Calculated properties

formula & space group & case & functional & remark & result & observed \\
\hline
As1 Ca1 Cd1 I1 & Pmm2 & +1% uniaxial deformation along [001] & PBE+D4 & - & V/N 37.8 Å³ per atom & - \\
Mo1 N2 V1 & P-3m1 & - & PET-OMat-S (machine-learned potential) & - & V/N 9.4 Å³ per atom & - \\
Mg1 O3 Ti1 & P4mm & - & r²SCAN & doubtful & average electron effective mass 1.05 mₑ & - \\
PdCoOTe & R3m & - & PBEsol & - & unit cell dimension a 3.170 Å; lattice parameter c 21.54 Å; volumetric mass density 8.207 g/cm3; average nearest-neighbor distance ⟨d_NN⟩ 2.097 Å & - \\
Ca2AsF & R-3m & at 10 GPa & PET-OMat-S (machine-learned potential) & - & V/N 18.4 Å³ per atom & - \\
Ru2FeSn & Fm-3m & - & PBEsol & - & unit cell dimension a 6.148 Å; volumetric mass density 10.77 g/cm3; average nearest-neighbor distance ⟨d_NN⟩ 2.662 Å; shortest bond length from Ru to its first coordination sphere 2.662 Å; longest center-to-vertex distance in the Ru coordination polyhedron 2.662 Å & a = 6.186 Å (15 K, neutron powder diffraction) \\
tetragonal BaTiO3 & P4mm & biaxially strained by +1% in the (001) plane & HSE06 & - & computed minimum direct energy gap 3.446 eV & unstrained BaTiO3 (P4mm): smallest direct gap = 3.05 eV (298 K, optical absorption) \\
C2 Ge2 Si3 Sn1 & Pm & - & r²SCAN & - & ΔH_f 0.25 eV atom⁻¹ & - \\
Fe3SnSi & R3m & +2% biaxial strain in the (0001) plane & PET-OMat-S (machine-learned potential) & - & V/N 14.8 Å³ per atom & - \\
In2Sb2Se3Te3 & Cm & - & SevenNet-0+D3(BJ) (machine-learned potential) & - & V/N 28.3 Å³ per atom & - \\
Zr3V3C4 & P3m1 & on the lattice of Zr3Ti3C4 & PBEsol & - & magnetic moment per atom 0.20 μB/atom & - \\
Ca2 F1 P1 & P-3m1 & - & PBEsol & - & average electron effective mass 0.21 mₑ & - \\
AuCu3-type LaPb3 & - & - & PBE & - & unit cell dimension a 4.976 Å; volumetric mass density 10.25 g/cm3; average nearest-neighbor distance ⟨d_NN⟩ 3.519 Å & a = 4.905 Å \\
hcp Hf & P6_3/mmc & - & PBEsol & without LO-TO splitting & highest optical phonon frequency at Γ 102 cm-1 & - \\
Al8 S3 Se3 Te2 & Cm & - & r2SCAN+D3(BJ) & - & average electron effective mass 0.48 mₑ & - \\
Ag1 Au1 Bi1 Pd1 & R-3m & at p = 20 GPa & PBE & - & D(E) averaged from about 0.2 eV below to about 0.2 eV above E_F 0.255 states/eV per atom & - \\